Simulation summary

PBEsol gives GaGe2Sb (I-42d) a wavenumber of the lowest-lying optical phonon at the Brillouin zone centre (negative if imaginary) of 55.26 cm-1, an average lattice thermal conductivity at 300 K of 17.17 W m-1 K-1, a κ_ph(300 K) perpendicular to the c axis of 17.26 W m-1 K-1, a phonon thermal conductivity along the c-axis at 300 K of 16.98 W m-1 K-1 and a mean phonon thermal conductivity κ_ph at 300 K, excluding phonon-isotope scattering of 17.73 W m-1 K-1.
r2SCAN gives Pb3Zn2S2Se3 (No. 160) a volume of 25.4 Å3/atom.
MS-B86bl gives TiSnO4 (No. 109) a volume of 11.6 Å3/atom.
Experiment gives GeP (C2/m) a volume of 20.75 Å³/atom (90 K, diffraction). r²SCAN+D3(BJ) gives GeP (R-3m) a volume of 21.6 Å3/atom.
Measurements on P (Cmce) at ambient pressure find a volume of 19.03 Å³/atom (293 K, diffraction). LDA gives P (R-3m) (at 4 GPa) a volume of 17.6 Å3/atom.
HSE06 gives Ag3IrAu2 (No. 123) a calculated E_gap of 0.00 eV.
PBEsol gives ordered Hf0.5Ti1.5Ge (No. 107) a formation energy from the elements of -0.68 eV per atom.
LDA predicts that Ba4SrAu2O8 (No. 139) has a volume of 16.1 Å3/atom.
PET-OMAD-S (machine-learned potential) gives Ru7Ir (No. 187) a wavenumber of the lowest-lying optical phonon at the Brillouin zone centre (negative if imaginary) of 67.30 cm-1.
When AgAlS2 (chalcopyrite, I-42d) at ambient pressure is measured, the refractive index is 2.3. r2SCAN gives chalcopyrite silver aluminum sulfide (1 GPa) a wavenumber of the lowest-lying optical phonon at the Brillouin zone centre (negative if imaginary) of 34.72 cm-1, an orientationally averaged electronic relative permittivity ε_r,∞ of 5.290, a directionally averaged long-wavelength refractive index of 2.300 and a linear birefringence (e-ray index minus o-ray index) of -0.079.
When unstrained BaZrF6 (Cmme) is measured, the volume is 15.02 Å³/atom (293 K, diffraction). r2SCAN predicts that β-barium hexafluorozirconate (biaxial ε_∥ = +3%, (001) plane) has a volume of 15.3 Å3/atom.
PBEsol gives InGa2Al3As6 (No. 156) a formation energy from the elements of -0.33 eV per atom.
HISS predicts that BaPb2I6 (R-3m) has a calculated E_gap of 3.16 eV.
PET-MAD-S 1.6 (machine-learned potential) predicts that ordered SrSe0.8Te0.2 (No. 87) has a VRH shear modulus G of 27.51 GPa, an E_Hill of 67.78 GPa, a C11 of 89.76 GPa, a C12 of 22.55 GPa, a C13 of 14.75 GPa and a C33 of 96.05 GPa.
PBEsol predicts that HfIrRhSn (I-4m2) has a volume of 16.5 Å3/atom.
PET-OMAD-S (machine-learned potential) predicts that Zr6Al2GaC3 (C2/m) (-3% biaxial strain in the (001) plane) has a wavenumber of the lowest-lying optical phonon at the Brillouin zone centre (negative if imaginary) of 102.2 cm-1.
PBEsol gives In3Al4P7 (No. 160) a calculated min. direct gap of 1.653 eV.
MS0 gives YLuTa2O8 (No. 5) (remark: doubtful) an electron effective mass m* of 1.46 m_e.
In experiments on BN (P63/mmc), the formation enthalpy is -250.7 kJ/mol (powder, 298.15 K, fluorine bomb calorimetry). rVV10 gives boron nitride (No. 42) a formation energy from the elements of -1.32 eV per atom.
PBEsol predicts that ZrV2Mo3 (No. 65) has a resistivity ρ at 300 K of 13.6 micro-ohm cm.
Experiment gives Ta (Im-3m) a volume of 18.06 Å³/atom (diffraction). HSE06 predicts that Ta (Im-3m) has a volume of 18.1 Å3/atom.
In experiments on unstrained InNbO4 (P2/c), the volume is 11.96 Å³/atom (diffraction). rMS-RPBEl predicts that indium niobate (No. 30) (biaxial ε_∥ = -2.4%, (001) plane) has a volume of 12.3 Å3/atom.
r2SCAN gives Hf4PtPd (No. 123) (uniaxial strain ε = +1.2% along [001]) a calculated E_gap of 0.00 eV.
revPBE0+SOC gives Rb4Pt2S2TeSe (No. 8) a calculated E_gap of 2.71 eV.
r2SCAN gives Ni2In3 (No. 164) (uniaxial strain ε = -1.6% along [11-20]) an average lateral strain of 0.493 %.
SOGGA predicts that ZrWGe2Si2 (No. 12) has a D(E) averaged from about 0.2 eV below to about 0.2 eV above E_F of 0.298 states/eV per atom.
r2SCAN gives CuIn2AsSe2 (I-4m2) a volume of 25.9 Å3/atom.
r2SCAN predicts that NbRhCo3Ni (No. 160) has a formation energy from the elements of -0.18 eV per atom.
r2SCAN gives Cd3Hg3Se2Te4 (No. 8) (uniaxial strain ε = +2.4% along [010]) a longest Se–neighbour distance in the first coordination sphere of 2.719 Å and an average lateral strain of -0.855 %.
PBEsol gives CsInSe (Cmcm) a volume of 35.3 Å3/atom.
PBEsol gives Sc2InAlN4 (No. 12) (under uniaxial strain of -2.4% in the [100] direction, other dimensions fixed) a strain energy of 8.390 meV/atom and an applied uniaxial stress (σ > 0 for tension) of -10.15 GPa.
In experiments on GaP (F-43m), the Young's modulus is 139 GPa (polycrystal, 298 K), the Poisson's ratio is 0.31 (single crystal) and the Knoop hardness is 950 kgf/mm², or 9.32 GPa (25 g load, orientation-dependent). In experiments on GaP (zincblende, F-43m), the shear modulus is 58 GPa (isotropic polycrystal average). r2SCAN gives wurtzite GaP (P63mc) a VRH shear modulus G of 58.14 GPa, an E_Hill of 143.0 GPa, a relative energy vs. the sphalerite-type polymorph of 10.23 meV/atom, a Poisson's ratio (Hill) of 0.230 and an empirically predicted hardness H_V of 8.778 GPa.